Task: estimate the r2SCAN+rVV10 result for monoclinic AgSn2Sb3 (No. 9).
Answer: shear modulus 18 GPa and E 48 GPa

Q: What does r2SCAN give for the (010) surface of Ba3ZnIn (Cmcm)?
A: The NH3 adsorption energy ΔE_ads in the molecular state from r2SCAN is -0.51 eV.

Q: What does r2SCAN+rVV10 give for Cr3Si-type Zr3Hg?
A: The atomic volume is 21.5 Å^3/atom.
Measurements on it find a volume of 21.48 Å³/atom (diffraction).

Task: estimate the r2SCAN result for a (311)-oriented surface of orthorhombic AuZnAl (No. 70).
Answer: surface energy 1.18 J/m²

Task: estimate the PBEsol result for a (100)-oriented surface of orthorhombic ZrAu3 (No. 59).
Answer: surface energy 1.49 J/m²

Q: What does r2SCAN give for monoclinic Nb11Al4 (No. 10)?
A: The net magnetization is 0.00 μB per atom.

Task: estimate the r2SCAN result for NaIrGe (Pnma).
Answer: K0 112 GPa

Task: estimate the r2SCAN result for the (11-20) surface of MnCuGa (P63/mmc).
Answer: E_vac − EF 4.63 eV

Q: What does r2SCAN give for CuCd2GaSe4 (I-42m)?
A: The D_calc is 5.56 g cm⁻³, the ΔE vs. competing phases is 22 meV/atom and the atomization energy per atom is 3.02 eV atom⁻¹.

Q: What does r2SCAN+rVV10 give for cubic Mn3GaC (No. 221)?
A: The net magnetization is 0.00 μB per atom.
Experimentally, Mn3GaC (Pm-3m) has a saturation moment per atom of 0.6622 μB (powder, in a saturating field, 4.2 K, high-field magnetisation).

Q: What does r2SCAN give for a neutral vacancy on the Ca sublattice (V_{Ca}) in orthorhombic Ca4Ag3Zn (No. 25) (Ca-rich)?
A: The energy of formation is 1.99 eV.

Q: What does r2SCAN give for tetragonal V2Ga5 (No. 127)?
A: The shear modulus is 85 GPa and the E is 201 GPa.